Simulation summary

Y3CoRu2 (P4/mmm) was studied in r²SCAN, where its maximum spin moment within an atomic sphere equals 1.42 Bohr magnetons.

Within r2SCAN+U, PaHfMoO6 (P-31c) is found to have a maximum spin moment within an atomic sphere of 1.87 Bohr magnetons, a mean spin-splitting energy over the uppermost 1 eV of the occupied bands of 0.012 eV, a mean spin splitting ⟨ΔEs⟩ of the empty bands (lowest 1 eV) of 0.011 eV and an energy of the lowest competing magnetic order relative to the lowest altermagnetic order of 0.1 meV per magnetic atom.

CaMnIn4Se8 (R3m) was studied in r2SCAN+rVV10, where its maximum spin moment within an atomic sphere equals 4.36 Bohr magnetons.

Within r2SCAN+U, BaSr3Co4O12 (P1) is found to have a maximum spin moment within an atomic sphere of 0.93 Bohr magnetons.

ThCr2Si2 (I4/mmm) was studied in r²SCAN, where its maximum spin moment within an atomic sphere equals 3.01 Bohr magnetons. In the lab, it shows an ordered moment of 1.2 μB (for Cr, give or take 0.15, at 1.5 K, by neutron diffraction, on a powder).

Sr5FeTi4O15 (C2/m) was studied in r2SCAN+U, where its maximum spin moment within an atomic sphere equals 3.33 Bohr magnetons.

Li2FeBr4 (Cmmm) was studied in r2SCAN+U, where its maximum spin moment within an atomic sphere equals 3.64 Bohr magnetons.

NaTl3Pu2Se6 (C2/m) was studied in r2SCAN+rVV10, where its maximum spin moment within an atomic sphere equals 4.24 Bohr magnetons.

β-USi2 (P6/mmm) was studied in r²SCAN, where its maximum spin moment within an atomic sphere equals 2.14 Bohr magnetons.

Within r²SCAN, Y4FeIn (C2/c) is found to have a maximum spin moment within an atomic sphere of 2.48 Bohr magnetons.

Within r²SCAN, Mg3MnS4 (P-43m) is found to have a maximum spin moment within an atomic sphere of 4.24 Bohr magnetons.

Within r²SCAN, Co3Ir5 (Cmmm) is found to have a maximum spin moment within an atomic sphere of 2.05 Bohr magnetons.

Within r2SCAN+rVV10, LiCe2Br8 (C2/m) is found to have a maximum spin moment within an atomic sphere of 0.56 Bohr magnetons.

Na2FeRhO4 (P2/m) was studied in r2SCAN+U, where its maximum spin moment within an atomic sphere equals 4.00 Bohr magnetons.

Within r2SCAN+U, Mn2V2O7 (P21/c) is found to have a maximum spin moment within an atomic sphere of 4.15 Bohr magnetons and an energy of the lowest competing magnetic order relative to the lowest altermagnetic order of -13 meV per magnetic atom. Measurements on Mn2V2O7 (alpha, triclinic, P-1) find an ordered moment of 5.19 μB (single crystal, for Mn, 4 K, single-crystal neutron diffraction refinement).

Within r2SCAN+U, NpO(PO4) (Pnma) is found to have a maximum spin moment within an atomic sphere of 1.82 Bohr magnetons and an energy of the lowest competing magnetic order relative to the lowest altermagnetic order of -0.6 meV per magnetic atom.

Within r²SCAN, FeCuGe4 (I4/mcm) is found to have a maximum spin moment within an atomic sphere of 1.32 Bohr magnetons.

Within r²SCAN, TaCo3Zn2 (Cmmm) is found to have a maximum spin moment within an atomic sphere of 1.19 Bohr magnetons.

La3SbAs (Pnma) was studied in r2SCAN+rVV10, where its maximum spin moment within an atomic sphere equals 0.15 Bohr magnetons.

Ti6FeCo (Amm2) was studied in r²SCAN, where its maximum spin moment within an atomic sphere equals 1.34 Bohr magnetons.

Tl2CoBr2F2 (C2/m) was studied in r2SCAN+U+rVV10, where its maximum spin moment within an atomic sphere equals 2.53 Bohr magnetons.

Cs3RbCu2F9 (P-3m1) was studied in r²SCAN, where its maximum spin moment within an atomic sphere equals 0.97 Bohr magnetons.

K3PaU2S6 (C2/m) was studied in r2SCAN+rVV10, where its maximum spin moment within an atomic sphere equals 2.53 Bohr magnetons.

Within r²SCAN, Mg3FePt12 (P4/mmm) is found to have a maximum spin moment within an atomic sphere of 3.55 Bohr magnetons.